Within GGA-PBEsol, MgCdZnS3 in Cm is found to have a mean clamped-ion dielectric constant of 5.404 and a directionally averaged long-wavelength refractive index of 2.325.

SrSnPbTe3 in Imm2 was studied in GGA-PBEsol, where its V/N equals 34 Å³ per atom.

Within B3LYP, ZrSi2C3 in Imm2 (-2.4% biaxial strain in the (100) plane) is found to have a theoretical minimum direct band gap of 1.539 eV.

CsLaPbF6 in P3 was studied in r2SCAN meta-GGA, where its E_form equals -3.5 eV per atom.

Within GGA-PBEsol, K2Sn2Se5O in P1 (remark: doubtful: it relaxed to a cell whose proportions differ from the given one's by over 8%) is found to have a min. optical phonon freq. at Γ (imag. as negative) of 43.59 cm⁻¹, a mean clamped-ion dielectric constant of 6.169 and a directionally averaged long-wavelength refractive index of 2.484.

ordered BeZn1.5Cd0.5SeTe2 in C2 was studied in r2SCAN meta-GGA, where its theoretical band gap equals 1.8 eV.

Within r2SCAN meta-GGA, In4NPAs2 in P3m1 (+3% biaxial strain parallel to (10-10)) is found to have a c-axis lattice parameter of 13.87 angstrom, a volumetric mass density of 5.386 g/cm³, a mean nearest-neighbour (NN) spacing of 2.448 angstrom, a minimum first-shell coordination distance d_min of In of 2.188 angstrom, a first-shell In bond distance (max.) of 2.712 angstrom and a perpendicular strain ε_⊥ along the (10-10) normal of -2.463 %.

rutile GeO2 in P4_2/mnm ([001]–[110] shear strain: +4.5%) was studied in r²SCAN+D3(BJ) (remark: without LO-TO splitting), where its highest-frequency Γ mode without LO–TO splitting equals 866 cm⁻¹. In the lab, unstrained GeO2 (rutile, P42/mnm) shows a highest zone-centre phonon of 870 cm⁻¹ (single crystal, nonpolarized backscattering Raman).

Ca3ZnAl3Sn2 in P-62m was studied in r2SCAN meta-GGA, where its density of states within about 0.2 eV of the Fermi energy equals 0.329 states/eV per atom.

Within HSEsol, 1T-ZrTe2 in P-3m1 (uniaxial [11-20] strain of +1%) is found to have a density of states within about 0.2 eV of the Fermi energy of 0.142 states/eV per atom.

Within r2SCAN meta-GGA, AgLi2PS4 in I-42m is found to have a hole eff. mass (directional harmonic avg.) of 1.054 m_0.

Within GW (G₀W₀@PBEsol), WS2 in P6_3/mmc (in the WSe2 lattice) is found to have a theoretical minimum direct band gap of 1.845 eV. Measurements on unstrained WS2 (P63/mmc) find a smallest direct gap of 2.0 eV (300 K, A exciton transition energy, exciton binding not added).